compound	symmetry	system	theory	remark	result	measured
TaWGeSi₃	P4mm, no. 99	-0.8% biaxial strain in the (100) plane	PET-MAD-S 1.6 (machine-learned potential)	-	volume 14.1 Å³ per atom	-
Cs₂VI₃F	Immm, no. 71	+3% uniaxial strain along [010], other dimensions held	DFT-r2SCAN	-	net magnetic moment 0.43 μB per atom	-
ordered ZnSnSe₁.₅Te₀.₅	Cm, no. 8	-	DFT-HSE06	doubtful: it relaxed to a cell whose proportions differ from the given one's by over 8%	formation energy -0.47 eV per atom	-
Al5Bi3Se3	Pmm2	-	PET-MAD-S 1.6 (machine-learned potential)	-	bulk modulus 33 GPa	-
ordered AlAs₀.₂₅Sb₀.₇₅	P3m1, no. 156	-	PET-OMat-S (machine-learned potential)	-	formation energy -0.20 eV per atom	-
KAlSiO₄	I-4, no. 82	+3.6% biaxial strain in the (110) plane	DFT-PBEsol	-	energy relative to the unstrained cell 12.29 meV/atom; mean in-plane stress, positive in tension 3.447 GPa	-
Pt₅Al₃	Cmmm, no. 65	-	vdW-DF-cx	-	density of states within about 0.2 eV of the Fermi level 0.311 states/eV per atom	-
LaMo2Sn2C	P4/mmm	-	DFT-r2SCAN	-	density 8.255 g/cm³; mean distance to the nearest neighbour 2.521 Å; lattice constant a 4.351 Å; lattice constant c 6.166 Å; mean distance from the Sn site to its 5 nearest neighbours 2.761 Å	-
chalcopyrite LiGaTe₂	-	-	DFT-PBEsol	-	volume 29.4 Å³ per atom	-
ordered Sn₀.₅Ge₀.₅S₀.₂₅Se₀.₇₅	R3m, no. 160	+0.75% uniaxial strain along [11-20]	DFT-HSE06	-	volume 25.0 Å³ per atom	-
Ca₅VO₆	C2/m, no. 12	-1% uniaxial strain along [010]	vdW-DF-C09	not the ground state	largest spin moment on one atom 2.503 μB	-
ZnGa₂STe₂Se	P1, no. 1	-1.6% biaxial strain in the (100) plane	r2SCAN+rVV10	-	calculated band gap 1.29 eV	-
Ba₃SrTa₂Se₉	P-3m1, no. 164	-	DFT (LDA)	doubtful: the gap is so narrow that the bands may be crossed or inverted	calculated smallest direct gap 0.141 eV	-
H₂SO₄	C2/c, no. 15	at 1.5 GPa	DFT (LDA)	-	volume 9.1 Å³ per atom	H2SO4 (C2/c) at ambient pressure: volume 11.15 Å³/atom (diffraction)
Mg₄MoTeO₁₀	Amm2, no. 38	-	DFT-PBEsol	doubtful: the cell and its end members may not have kept one structure	energy of mixing from Mg2TeO5 and Mg2MoO5 in the Cmcm structure 3.503 meV/atom	-
IrRh₂Ga₃	P4/mmm, no. 123	-	DFT (LDA)	-	formation energy -0.62 eV per atom	-
Y₃LuB₄	Cm, no. 8	-	WC	doubtful: it includes the strain energy of another functional's geometry	energy of mixing from YB and LuB in the Cmcm structure 3.910 meV/atom	-
RbTlGe₂Cl₆	R3, no. 146	-	DFT-r2SCAN	doubtful: it relaxed to a cell whose proportions differ from the given one's by over 8%	static dielectric constant 10.0	-
AuCd-type MoPt	-	-1.6% biaxial strain in the (010) plane	DFT-r2SCAN	-	volume 14.8 Å³ per atom	-
Sc2ZnAl	P4/mmm	+3% biaxial strain in the (110) plane	DFT-r2SCAN	-	lowest optical phonon at the zone centre (negative if imaginary) 139.9 cm⁻¹	-
TiTaS₃Se	P3m1, no. 156	-	rVV10	-	bulk modulus 44 GPa	-
CsAgS	P6₃/mmc, no. 194	-	DFT-HSE06	-	volume 29.9 Å³ per atom	-
CaMgPH	R-3m, no. 166	+2% biaxial strain in the (11-20) plane	TASK	-	calculated band gap 2.37 eV	-
RaP2O6	P-31m	-	DFT-PBEsol	-	elastic constant C33 235.5 GPa; elastic constant C44 46.94 GPa; Poisson's ratio (Hill average) 0.273; longitudinal speed of sound in a polycrystal 6.456 km/s; transverse speed of sound in a polycrystal 3.607 km/s; elastic Debye temperature 520.3 K	-
ordered CuGa₀.₅Al₀.₅	C2/m, no. 12	-	DFT-HSE06	-	volume 13.8 Å³ per atom	-
Pb₆CdSTe₆	R3m, no. 160	+1.5% biaxial strain in the (0001) plane	DFT-HSE06	-	volume 32.8 Å³ per atom	-
Cs₂AgAs	Cmcm, no. 63	-	PET-OMAD-S (machine-learned potential)	-	shear modulus (Hill average) 10.07 GPa; Young's modulus (Hill average) 25.67 GPa; Poisson's ratio (Hill average) 0.275; longitudinal speed of sound in a polycrystal 2.466 km/s; transverse speed of sound in a polycrystal 1.375 km/s; elastic Debye temperature 139.4 K	-
Ba2AgGa	R3m	-	TM	doubtful	mean Fermi velocity 2.609 10⁵ m/s	-
CsC₂O₂	C2/m, no. 12	-1.2% uniaxial strain along [010]	MS1	-	energy relative to the unstrained cell 0.321 meV/atom; uniaxial stress, positive in tension -0.304 GPa	-
InGa₃Al₂N₆	P-4m2, no. 115	-	DFT-r2SCAN	-	lowest optical phonon at the zone centre (negative if imaginary) 96.93 cm⁻¹; mean lattice thermal conductivity at 300 K 76.23 W/(m K); lattice thermal conductivity across the c axis at 300 K 94.26 W/(m K); lattice thermal conductivity along the c axis at 300 K 40.19 W/(m K); mean lattice thermal conductivity at 300 K with a single isotope of each element 80.81 W/(m K)	-
CoCu₅	P4/mmm, no. 123	-	PBEsol+SOC	-	net magnetic moment 0.27 μB per atom	-
NaGaAsH	P3m1, no. 156	-	RPA@r2SCAN	-	formation energy -0.42 eV per atom	-